RbGaBr2Cl in #2 | r2SCAN+D3(BJ)-ATM (remark: doubtful: it includes the strain energy of another functional's geometry) | formation enthalpy: -1.63 eV per atom
Cd5SeTe4 in I-4 | LDA | formation enthalpy: -0.39 eV per atom
titanium vanadium tungsten nitride (TiVW2N4) in #38 | r²SCAN | formation enthalpy: -1.04 eV per atom
potassium yttrium fluoride (KY2F7) in #65 | mBEEF | formation enthalpy: -4.19 eV per atom
ordered Zr3Ga0.5Al0.5 in #187 | LDA (remark: doubtful: it includes the strain energy of another functional's geometry) | formation enthalpy: -0.32 eV per atom
BaO2 in Immm | r²SCAN | formation enthalpy: -2.01 eV per atom; vs experiment: BaO2 (I4/mmm): formation enthalpy = -629.7 kJ/mol (298 K)
strontium tin selenide (SrSn3Se4) in #65 | PET-OMat-S (machine-learned potential) | formation enthalpy: -0.82 eV per atom
Li2CN2 in R-3m | SCAN (remark: doubtful: it includes the strain energy of another functional's geometry) | formation enthalpy: -0.77 eV per atom
RuTeF in #156 | r2SCAN+rVV10 | formation enthalpy: -0.65 eV per atom
iridium indium boride (Ir2In2B) in #71 | rVV10 (remark: doubtful: it includes the strain energy of another functional's geometry) | formation enthalpy: -0.13 eV per atom
intermetallic TiRhNi2 in #139 | MACE-MPA-0 (machine-learned potential) | formation enthalpy: -0.47 eV per atom
intermetallic Rh2ZnGa in #123 | HSE | formation enthalpy: -0.83 eV per atom
Pt3TeS5 in #8 | rVV10 | formation enthalpy: -0.42 eV per atom
tungsten vanadium carbide (WVC2) in #25 | RPA@r2SCAN | formation enthalpy: -0.12 eV per atom
intermetallic Ta2RuNi in #123 | BEEF-vdW | formation enthalpy: -0.22 eV per atom
PtNi2Cu3 in P-6m2 | HSE | formation enthalpy: 0.07 eV per atom
intermetallic LaNi2Ga in #194 | GGA-PBEsol | formation enthalpy: -0.51 eV per atom
lanthanum aluminum silicide (LaAlSi2) in #164 | HSE (remark: doubtful: it includes the strain energy of another functional's geometry) | formation enthalpy: -0.57 eV per atom
intermetallic LaCoGa5 in #123 | LDA | formation enthalpy: -0.47 eV per atom
Ge6SeS5 in #8 | r2SCAN+rVV10 | formation enthalpy: -0.31 eV per atom
TaNb3B2C2 in Cm | HSE | formation enthalpy: -0.43 eV per atom
Sc2InSbTe6 in #8 | LDA | formation enthalpy: -0.71 eV per atom
scheelite CaWO4 | r²SCAN | formation enthalpy: -2.87 eV per atom; vs experiment: formation enthalpy = -1645.2 kJ/mol (scheelite, 298.15 K)
barium zinc silicide (Ba2ZnSi) in #38 | vdW-DF2 | formation enthalpy: -0.35 eV per atom
BeGeP2 in #122 | optPBE-vdW | formation enthalpy: -0.33 eV per atom
HfW3C2As2 in P3m1 | HSE (remark: doubtful: it includes the strain energy of another functional's geometry) | formation enthalpy: -0.15 eV per atom
Ru3Ga in I4/mmm | r²SCAN | formation enthalpy: 0.00 eV per atom
VHf2S3Se3 in #156 | r2SCAN+rVV10 | formation enthalpy: -1.46 eV per atom
Ca4Co4BCSi2 in #12 | r²SCAN | formation enthalpy: -0.28 eV per atom
strontium silver copper sulfide (Sr2AgCuS4) in #12 | r²SCAN | formation enthalpy: -1.20 eV per atom
intermetallic Ca2RhZn3 in #166 | TPSS | formation enthalpy: -0.35 eV per atom
Cu2SnS3 in Imm2 | GGA-PBEsol | formation enthalpy: -0.37 eV per atom; vs experiment: Cu2SnS3 (Cc): formation enthalpy = -264 kJ/mol (from its formation enthalpy from sulphides)